Calculated properties

| formula | symmetry | system | experiment | functional | volume per atom [Å³ per atom] |
|---|---|---|---|---|---|
| hexagonal Pd5La | #191 | -3% biaxial strain in the (0001) plane | unstrained Pd5La (P6/mmm): volume 17.97 Å³/atom (diffraction) | SCAN | 17.6 |
| rutile SnO2 | - | - | volume 11.92 Å³/atom (diffraction) | SevenNet-l3i5 (machine-learned potential) | 12.6 |
| Co2AgTi | P-6m2 | - | - | SevenNet-0 (machine-learned potential) | 14.0 |
| rock-salt ScS | #225 | - | volume 17.23 Å³/atom (diffraction) | DFT (LDA) | 16.5 |
| alpha-B6O | - | - | volume 7.37 Å³/atom (diffraction) | MACE-MPA-0 (machine-learned potential) | 7.2 |
| Ge15Si | P3m1 | -1.2% biaxial strain in the (0001) plane | - | Tersoff (force field) | 22.0 |
| orthorhombic ZnSb | - | - | volume 24.41 Å³/atom (diffraction) | DFT (LDA) | 23.3 |
| orthorhombic Ga4TeSeS2 | #42 | -1% uniaxial strain along [001] | - | DFT-r2SCAN | 24.5 |